{"compound": "trigonal ZrCr4Se8", "space_group": "P-3m1", "system": "in the ferromagnetic phase", "method": "r²SCAN-L", "magnetization M [μ_B/atom]": 0.87}
{"compound": "trigonal MoNaRbF6", "space_group": "P312", "method": "PBEsol+SOC", "magnetization M [μ_B/atom]": 0.22}
{"compound": "Mn2SnPb3", "space_group": "Fmm2", "system": "+1.2% biaxial strain in the (001) plane", "method": "DFT-PBEsol", "magnetization M [μ_B/atom]": 1.00}
{"compound": "tetragonal CuFe2Nb3", "space_group": "P4/mmm", "method": "MS-PBEl", "magnetization M [μ_B/atom]": 0.39}
{"compound": "triclinic Ni8Pt2FeMn5", "space_group": "P-1", "system": "ε_biax = -3% in the (001) plane", "method": "DFT-PBEsol", "remark": "doubtful", "magnetization M [μ_B/atom]": 0.80}
{"compound": "tetragonal Ga3Co4Mn", "space_group": "P4/mmm", "method": "DFT-PBEsol", "remark": "doubtful", "magnetization M [μ_B/atom]": 0.57}
{"compound": "tetragonal Pd15CoMn4", "space_group": "P4/mmm", "system": "same cell size and shape as Mn4CoNi15", "method": "DFT-PBEsol", "magnetization M [μ_B/atom]": 0.89}
{"compound": "trigonal Al4Cu5Ru", "space_group": "P3m1", "method": "r²SCAN+rVV10", "magnetization M [μ_B/atom]": 0.11}
{"compound": "HfRuFeGe", "space_group": "F-43m", "system": "on the lattice of TiRuFeGe", "method": "DFT-r2SCAN", "magnetization M [μ_B/atom]": 0.00}
{"compound": "trigonal Al6OsReU4", "space_group": "P-3m1", "system": "+4.5% axial strain along [0001] at fixed cross-section", "method": "DFT-PBEsol", "magnetization M [μ_B/atom]": 0.71}
{"compound": "trigonal Co3Fe2", "space_group": "P3m1", "system": "-1% uniaxial deformation along [0001]", "method": "DFT-r2SCAN", "magnetization M [μ_B/atom]": 2.18}
{"compound": "tetragonal Pt10Mn2AsP", "space_group": "I4/mmm", "system": "in the ferromagnetic phase", "method": "rMS-RPBEl", "magnetization M [μ_B/atom]": 0.66}
{"compound": "cubic Mn21B6As2", "space_group": "Fm-3m", "method": "DFT-PBE", "magnetization M [μ_B/atom]": 0.62}
{"compound": "monoclinic CrNb2HfC4", "space_group": "C2/m", "method": "DFT-r2SCAN", "magnetization M [μ_B/atom]": 0.29}
{"compound": "monoclinic Mn2Mg2S3Se", "space_group": "Cm", "system": "+2% uniaxial deformation along [001]", "method": "MS2", "magnetization M [μ_B/atom]": 0.00}
{"compound": "tetragonal Co2B", "space_group": "I4/mcm", "method": "AM05", "magnetization M [μ_B/atom]": 0.64, "experimental value": "net moment = 0.54 μB/atom (at a low temperature, by magnetometry, on a single crystal)"}